C8H6O6Pb (P-1): calculated and measured properties

Volume
- expt.: 10.35 Å³/atom (293 K, diffraction)
- calculated, r2SCAN+rVV10: 9.72 Å³/atom